Computed values

indium aluminum nitride InAl$_3$N$_4$ (#6) | GW (G₀W₀@PBE) | theoretical band-gap energy: 3.21 eV
indium gallium aluminum oxide In$_2$GaAlO$_6$ (#146), (0001) plane strained biaxially by +1% | HSE06@PBE | theoretical band-gap energy: 3.69 eV
Ti-Ru-Al compound Ti$_3$Ru$_2$Al$_3$ (#25), -0.8% uniaxial strain parallel to [100] | GGA-PBEsol | theoretical band-gap energy: 0.00 eV
Fe-Co-Mn compound Fe$_3$Co$_2$Mn (#164) | vdW-DF2 | theoretical band-gap energy: 0.00 eV
Mo-Ru-Co compound Mo$_4$RuCo (#166) | GGA-PBE | theoretical band-gap energy: 0.00 eV
CoPd3 (P4/mmm), at 4 GPa | LDA | theoretical band-gap energy: 0.00 eV
gallium aluminum nitride Ga$_2$AlN$_3$ (#156), biaxially strained by +1.6% in the (10$\bar{1}$0) plane, cell otherwise fixed | GGA-PBEsol | theoretical band-gap energy: 2.06 eV; vs observed: Ga2AlN3 (alloy, P63mc): band gap = 4.09 eV (film, photoluminescence peak)
kyanite (Al2SiO5) (P-1), +3% uniaxial strain along [001] | AM05 | theoretical band-gap energy: 5.42 eV; vs observed: unstrained Al2SiO5 (kyanite, P-1): band gap = 9.4 eV (300 K, normal-incidence specular reflectance)
Al$_2$PAs (#160), -1% uniaxial strain parallel to [1$\bar{1}$00] | r2SCAN+D3(BJ) | theoretical band-gap energy: 1.58 eV
Ba2TiPbO6 (Amm2), +3.6% biaxial strain in the (100) plane | PBE0 | theoretical band-gap energy: 2.65 eV
GeSi$_5$N$_8$ (#82), -3% uniaxial strain parallel to [110] | GFN1-xTB (tight binding) | theoretical band-gap energy: 3.73 eV
SiGe (Cm) | GGA-PBEsol | theoretical band-gap energy: 0.44 eV; vs observed: Si0.5Ge0.5 (alloy, amorphous): optical gap = 1.45 eV (film, hydrogenated a-Si,Ge:H, about 50 at.% Ge, glow discharge, Tauc plot)
hafnium zirconium nitride Hf$_3$Zr$_2$N$_5$ (#71), (100) plane strained biaxially by +2% | r²SCAN | theoretical band-gap energy: 0.00 eV
Ga-Zn compound GaZn$_2$ (#139) | GGA-PBE | theoretical band-gap energy: 0.00 eV
Al1 Cl3 (C2/m), (001) in-plane biaxial strain of +2.4%, no out-of-plane cell relaxation | LDA | theoretical band-gap energy: 4.78 eV
magnesium zinc oxide Mg$_3$Zn$_2$O$_5$ (#166), -1% uniaxial strain parallel to [1$\bar{1}$00] | LDA | theoretical band-gap energy: 2.53 eV
Cu-In compound CuIn (#123), Cmmm symmetry prior to relaxation | PBE+D3(BJ) | theoretical band-gap energy: 0.00 eV
Cd-Bi compound Cd$_2$Bi (#187) | r²SCAN | theoretical band-gap energy: 0.00 eV
rhombohedral cesium germanium bromide | HSE06@PBE | theoretical band-gap energy: 0.94 eV
aluminum gallium nitride AlGa$_3$N$_4$ (#215) | GW (G₀W₀@PBE) | theoretical band-gap energy: 3.45 eV; vs observed: Al0.25Ga0.75N (alloy): optical gap = 4.2 eV (film, nanostructure, 10 K, approximate absorption edge, waveguide layer in GaN quantum dot heterostructure, photoluminescence excitation)
Mg-Au-Ga compound MgAuGa (#189), (11$\bar{2}$0) plane strained biaxially by +2% | MS2 | theoretical band-gap energy: 0.00 eV
Ru-Ir compound Ru$_3$Ir (#164), (11$\bar{2}$0) plane strained biaxially by +1% | vdW-DF-cx | theoretical band-gap energy: 0.00 eV
Sn$_2$SSe$_3$ (#156), at p = 4.5 GPa | r2SCAN+rVV10 (remark: doubtful: the k-points may have missed a band edge, or a crossing of bands) | theoretical band-gap energy: 0.41 eV
BaHF (F-43m) | GW (G₀W₀@PBE) | theoretical band-gap energy: 6.36 eV
orthorhombic dimolybdenum carbide, +3% uniaxial strain parallel to [100] | PW91 | theoretical band-gap energy: 0.00 eV; vs observed: unstrained Mo2C (Pbcn): band gap = 0 eV (a metal, no gap)
HfSnSi2O8 (Immm) | HSE06@PBE | theoretical band-gap energy: 4.45 eV
Nb-Os-Co-Cu compound NbOsCo$_3$Cu$_3$ (#115) | GGA-PBEsol | theoretical band-gap energy: 0.00 eV
strontium nickel oxide SrNiO$_2$ (#63), FM state | LDA | theoretical band-gap energy: 0.00 eV
beryllium gallium oxide BeGa$_2$O$_4$ (#11), biaxially strained by +3.6% in the (001) plane, cell otherwise fixed | WC | theoretical band-gap energy: 2.17 eV
tantalum tin platinum telluride TaSnPt$_2$Te$_8$ (#10), (001) plane strained biaxially by +0.75% | r2SCAN+D3(BJ) | theoretical band-gap energy: 0.00 eV
PbSi$_6$C$_5$Ge$_2$ (#160) | rev-vdW-DF2 | theoretical band-gap energy: 0.00 eV
Ag-In compound AgIn (#156) | revPBE | theoretical band-gap energy: 0.00 eV